DFT results

[r²SCAN] hexagonal Nb4InGaC2 (space group #187), under biaxial strain of -0.8% in the (0001) plane: lattice constant a = 3.134 Å, lattice constant c = 14.10 Å, density = 8.032 g/cm³, mean distance to the nearest neighbour = 2.368 Å, shortest distance from Ga to its first shell of neighbours = 2.827 Å, longest distance from Ga to its first shell of neighbours = 3.134 Å
[PBEsol] CsErS2 (space group R-3m): lattice constant a = 4.043 Å, lattice constant c = 23.56 Å, density = 5.440 g/cm³, mean distance to the nearest neighbour = 2.904 Å; vs observed: a = 4.039, c = 24.017 Å
[r²SCAN] monoclinic Y4ZnPdAu2Al8 (space group #8), uniaxial strain ∥ [001]: +3%: lattice constant a = 8.779 Å, lattice constant b = 13.50 Å, lattice constant c = 5.747 Å, density = 6.084 g/cm³, mean distance to the nearest neighbour = 2.720 Å, shortest distance from Zn to its first shell of neighbours = 2.704 Å
[HSE06] trigonal CdZrF6 (space group #163), under biaxial strain of -1% in the (0001) plane: lattice constant a = 5.534 Å, lattice constant c = 10.26 Å, density = 3.878 g/cm³, mean distance to the nearest neighbour = 2.042 Å, shortest distance from Cd to its first shell of neighbours = 2.243 Å, longest distance from Cd to its first shell of neighbours = 2.243 Å
[r2SCAN+rVV10] HgSnS (space group Cmcm), at 1.5 GPa: lattice constant a = 3.749 Å, lattice constant b = 13.80 Å, lattice constant c = 5.823 Å, density = 7.748 g/cm³, mean distance to the nearest neighbour = 2.696 Å, shortest distance from Hg to its first shell of neighbours = 2.911 Å
[r²SCAN] tetragonal LaNiO3 (space group #127): lattice constant a = 5.383 Å, lattice constant c = 3.868 Å, density = 7.276 g/cm³, mean distance to the nearest neighbour = 2.047 Å; vs observed: LaNiO3 (rhombohedral, R-3c): density 7.219 g/cm³
[HSE06] MgHgZn4Te6 (space group P3m1): lattice constant a = 4.416 Å, lattice constant c = 21.87 Å, density = 5.630 g/cm³, mean distance to the nearest neighbour = 2.688 Å
[PBEsol] orthorhombic Rb3ReO4 (space group #44), uniaxial strain ∥ [001]: +2.4%: lattice constant a = 6.384 Å, lattice constant b = 9.057 Å, lattice constant c = 6.123 Å, density = 4.752 g/cm³, mean distance to the nearest neighbour = 2.159 Å, mean transverse strain = -0.338 %
[r²SCAN] Ge6Se5Te (space group C2/m), at 8 GPa: lattice constant a = 12.83 Å, lattice constant b = 3.887 Å, lattice constant c = 10.96 Å, density = 6.443 g/cm³, mean distance to the nearest neighbour = 2.709 Å, shortest distance from Ge to its first shell of neighbours = 2.667 Å
[r²SCAN] orthorhombic La2Pd3Au4 (space group #69): lattice constant a = 5.487 Å, lattice constant b = 9.402 Å, lattice constant c = 13.98 Å, density = 12.75 g/cm³, mean distance to the nearest neighbour = 2.850 Å, shortest distance from La to its first shell of neighbours = 3.164 Å
[PBEsol] orthorhombic Mn3B4 (space group #71), under biaxial strain of -1% in the (010) plane: lattice constant a = 2.888 Å, lattice constant b = 2.954 Å, lattice constant c = 12.50 Å, density = 6.478 g/cm³, mean distance to the nearest neighbour = 1.895 Å, shortest distance from B to its first shell of neighbours = 1.691 Å; vs observed: Mn3B4 (Immm): a = 2.96, b = 3.032, c = 12.86 Å (diffraction, on the paper's own axes); unstrained Mn3B4 (Immm): density 6.12 g/cm³
[PBEsol] monoclinic Co4Pt3Mn2 (space group #12): lattice constant a = 11.04 Å, lattice constant b = 3.647 Å, lattice constant c = 5.913 Å, density = 13.68 g/cm³, mean distance to the nearest neighbour = 2.513 Å, β of the conventional cell = 108.4 °
[PBEsol] tetragonal Sc3CoPt2 (space group #123), at 4 GPa: lattice constant a = 3.198 Å, lattice constant c = 9.411 Å, density = 10.07 g/cm³, mean distance to the nearest neighbour = 2.737 Å, shortest distance from Co to its first shell of neighbours = 2.699 Å, longest distance from Co to its first shell of neighbours = 2.699 Å
[r²SCAN] orthorhombic Zr2PdSi2 (space group #71): lattice constant a = 3.810 Å, lattice constant b = 5.407 Å, lattice constant c = 8.248 Å, density = 6.743 g/cm³, mean distance to the nearest neighbour = 2.557 Å
[HSE06] trigonal LiRhSe2 (space group #164), at 8 GPa: lattice constant a = 3.669 Å, lattice constant c = 5.501 Å, density = 6.936 g/cm³, mean distance to the nearest neighbour = 2.497 Å, shortest distance from Se to its first shell of neighbours = 2.466 Å, longest distance from Se to its first shell of neighbours = 2.588 Å
[r²SCAN] rhombohedral CuTePSe (space group #160): lattice constant a = 4.343 Å, lattice constant c = 17.80 Å, density = 5.160 g/cm³, mean distance to the nearest neighbour = 2.444 Å
[PBEsol] orthorhombic KNaTa2O6 (space group #38), under biaxial strain of +1.5% in the (001) plane: lattice constant a = 8.056 Å, lattice constant b = 5.698 Å, lattice constant c = 5.555 Å, density = 6.771 g/cm³, mean distance to the nearest neighbour = 2.151 Å, shortest distance from K to its first shell of neighbours = 2.777 Å
[r²SCAN] tetragonal Sc2Pd3Ag (space group #99), under biaxial strain of -1% in the (001) plane: lattice constant a = 3.382 Å, lattice constant c = 8.997 Å, density = 8.342 g/cm³, mean distance to the nearest neighbour = 2.773 Å, shortest distance from Pd to its first shell of neighbours = 2.718 Å, longest distance from Pd to its first shell of neighbours = 3.382 Å
[r²SCAN] trigonal AgSnSb (space group #156), under biaxial strain of -0.5% in the (0001) plane: lattice constant a = 4.167 Å, lattice constant c = 5.093 Å, density = 7.551 g/cm³, mean distance to the nearest neighbour = 2.928 Å, shortest distance from Sn to its first shell of neighbours = 2.954 Å, longest distance from Sn to its first shell of neighbours = 2.966 Å
[PBEsol] tetragonal TaMn2Ga (space group #123), under biaxial strain of +1.2% in the (001) plane: lattice constant a = 4.119 Å, lattice constant c = 3.100 Å, density = 11.38 g/cm³, mean distance to the nearest neighbour = 2.578 Å, shortest distance from Ta to its first shell of neighbours = 2.578 Å, longest distance from Ta to its first shell of neighbours = 3.100 Å
[r²SCAN] HfCuGa2 (space group Cmcm), at 8 GPa: lattice constant a = 3.921 Å, lattice constant b = 9.668 Å, lattice constant c = 6.249 Å, density = 10.70 g/cm³, mean distance to the nearest neighbour = 2.539 Å, shortest distance from Ga to its first shell of neighbours = 2.464 Å
[r²SCAN] tetragonal La4ZnCdAs8 (space group #121): lattice constant a = 5.678 Å, lattice constant c = 21.44 Å, density = 6.404 g/cm³, mean distance to the nearest neighbour = 2.780 Å, shortest distance from La to its first shell of neighbours = 3.034 Å, longest distance from La to its first shell of neighbours = 3.475 Å
[HSE06+D3] C2H5N11O2 (space group P-1), at 3 GPa: lattice constant a = 6.807 Å, lattice constant b = 7.014 Å, lattice constant c = 8.425 Å, density = 1.945 g/cm³, mean distance to the nearest neighbour = 1.188 Å, shortest distance from N to its first shell of neighbours = 1.027 Å; vs observed: C2H5N11O2 (P-1): a = 7.108, b = 7.304, c = 8.78 Å (single crystal, 153 K, single-crystal X-ray diffraction, on the paper's own axes)
[r²SCAN] tetragonal TiNb2WCo2 (space group #107): lattice constant a = 4.439 Å, lattice constant c = 17.93 Å, density = 10.06 g/cm³, mean distance to the nearest neighbour = 2.652 Å, shortest distance from Ti to its first shell of neighbours = 2.606 Å, longest distance from Ti to its first shell of neighbours = 3.139 Å